Task: estimate the hybrid DFT (HSE06) result for Zr3Pt2AuAl3 in P31m.
Answer: density of states within about 0.4 eV of the Fermi level 0.391 states/eV per atom

Task: estimate the rev-vdW-DF2 result for an O dopant on a N site (site 2 of 8) in Mg3 N8 Si4 Zn1 in P1 (12.5% O doping).
Answer: calculated widest gap near the Fermi level 2.404 eV and calculated gap between filled and empty levels 0.000 eV

Q: What does DFT (r2SCAN) give for a neutral vacancy on the F sublattice in F6 Nb1 Zn1 in P312 (24 atoms per supercell, pure elements as reference)?
A: The defect formation energy is 4.59 eV.

Q: What does WC give for the (100) surface of Ta5Pd in Cmmm (9.2 Å film)?
A: The density of states within about 0.2 eV of the Fermi level is 1.127 states/eV per atom.

Q: What does DFT (PBEsol) give for a H dopant on an O site in tetragonal germania (on 1 of 16 sublattice sites)?
A: The substitution energy is 4.82 eV.

Q: What does vdW-DF give for the (101) surface of ThCr2Si2-type BaRu2As2 (film 7.8 angstroms in thickness)?
A: The calculated band gap is 0.00 eV.
When bulk BaRu2As2 (I4/mmm) is measured, the band gap is 0 eV (a metal, no gap).

Q: What does DFT (PBEsol) give for the (101) surface of cobalt distannide in I4/mcm (film 10.2 angstroms in thickness)?
A: The mean distance to the nearest neighbour is 2.601 Å, the distance between the film's outermost nuclei is 8.883 Å and the shortest distance between two atoms is 2.522 Å.

Task: estimate the vdW-DF result for a neutral Pb-on-Li antisite in beta-LiPb in Pm-3m (32-atom cell).
Answer: density of states within about 0.4 eV of the Fermi level 0.372 states/eV per atom

Task: estimate the DFT (r2SCAN) result for a neutral Y-on-Fe antisite in B1 Fe1 Y1 in P4/nmm (simulation box of 24 atoms).
Answer: density of states within about 0.4 eV of the Fermi level 0.642 states/eV per atom, spin polarisation near the Fermi level -15.69 %, net spin moment of the cell 10.67 μB and largest spin moment on one atom 2.117 μB

Q: What does DFT (r2SCAN) give for the (101) surface of Ca3 Mg4 in I4/mmm (film 11.1 angstroms in thickness)?
A: The work function is 3.27 eV.

Q: What does AM05 give for a neutral vacancy on the Sb sublattice (4-fold site) in Ca2 Pd4 Sb3 Zn1 in P-4m2 (simulation box of 30 atoms)?
A: The density of states within about 0.4 eV of the Fermi level is 0.511 states/eV per atom.

Q: What does vdW-DF2 give for Al substituting for Zn in SrZnSn in P63/mmc (1 in 8)?
A: The density of states within about 0.4 eV of the Fermi level is 0.354 states/eV per atom.

Q: What does hybrid DFT (HSE06) give for the (010) surface of Ba2 Bi1 O6 Sb1 in C2/m (film 6.0 angstroms in thickness)?
A: The calculated smallest direct gap is 3.786 eV.

Task: estimate the DFT (PBEsol) result for Fe5 Ge1 in P-3m1.
Answer: density of states within about 0.4 eV of the Fermi level 0.851 states/eV per atom, spin polarisation near the Fermi level -7.88 % and largest spin moment on one atom 2.412 μB

Task: estimate the r2SCAN+rVV10+SOC result for O8 Pb1 Si1 Sn5 in P-4m2 (dopant pair: middle) (remark: doubtful: it includes the strain energy of another functional's geometry).
Answer: interaction energy of the pair (negative for attraction) 0.048 eV

Q: What does vdW-DF2 give for a Se dopant on an O site (3-fold site) in Mg1 Ni4 O8 in R-3m (on 1 of 16 sublattice sites) (remark: not the ground state)?
A: The net spin moment of the cell is 3.96 μB and the largest spin moment on one atom is 1.564 μB.